Calculated properties

[EAM (force field)] Au1 Mg6 Pd1 in P4/mmm, no. 123 (remark: without LO-TO splitting): highest-frequency Γ mode without LO–TO splitting = 305 1/cm
[MEAM (force field)] Fe2 Mn1 Ni9 in P4/mmm, no. 123: lowest Γ-point phonon frequency excluding acoustic modes (imaginary reported as negative) = 103.5 1/cm
[DFT (PBE)] Ga4N3As in Pmm2 (remark: doubtful: the k-mesh, or the interpolation on it, may be too coarse): density of states within about 0.2 eV of the Fermi energy = 0.088 states/eV per atom
[HSE06@PBE] cubic double perovskite Sr2ZnMoO6, external pressure of 2.5 GPa: calculated band gap = 4.05 eV; vs expt.: Sr2ZnMoO6 (I4/m) at ambient pressure: band gap 2.7 eV (powder, diffuse reflectance)
[PET-OMAD-S (machine-learned potential)] Be2 Cd4 Se3 Te3 in P3m1, no. 156 (remark: without LO-TO splitting): highest-frequency Γ mode without LO–TO splitting = 512 1/cm
[GFN1-xTB (tight binding)] W7Nb in P-4m2, -0.8% uniaxial strain along [100]: elastic strain energy = 2.263 meV per atom, axial stress under uniaxial loading (tensile positive) = -5.435 GPa
[PET-OMAD-S (machine-learned potential)] As1 Cl1 La1 Rb1 in R3m, no. 160: elastic constant C44 = 19.19 GPa
[DFT (PBEsol)] Ge1 O8 Si2 Ti1 in P3m1, no. 156, external pressure of 10 GPa: hole eff. mass (directional harmonic avg.) = 1.803 m0
[DFT-LDA] InTe (indium(II) telluride) in P63/mmc, no. 194, +0.8% [11-20] uniaxial strain (remark: without LO-TO splitting): highest-frequency Γ mode without LO–TO splitting = 214 1/cm
[TPSS] FeRh2Pd in P4mm: density of states within about 0.2 eV of the Fermi energy = 1.348 states/eV per atom, avg. Fermi velocity vF = 2.822 10⁵ m/s, spin polarization near the Fermi level = -7.53 %, largest local magnetic moment (spin contribution) = 2.937 Bohr magnetons
[PET-MAD-S 1.6+D3(BJ) (machine-learned potential)] M'-type yttrium orthotantalate: volume = 12.1 Å^3/atom; vs expt.: volume 12.22 Å³/atom (diffraction)
[DFT-LDA] Br8 Ni1 Zn3, two-dimensional structure: IP = 6.49 eV
[DFT (PBE)] HfSnO4 in Cmmm, +4.5% shear strain between [010] and [001]: elastic strain energy = 7.181 meV per atom, shear stress component = 4.020 GPa
[LAK] Co1 Ni3 Si8 in Cmmm, no. 65, +4.5% [010] uniaxial strain: density of states within about 0.4 eV of the Fermi energy = 0.169 states/eV per atom
[rVV10] Al1 Ga1 In2 O6 in P-6m2, no. 187: volume = 11.8 Å^3/atom
[DFT (PBEsol)] Ca2PbSn5 in Pmmm, +1.5% shear strain between [100] and [001] (remark: doubtful): elastic strain energy = 0.615 meV per atom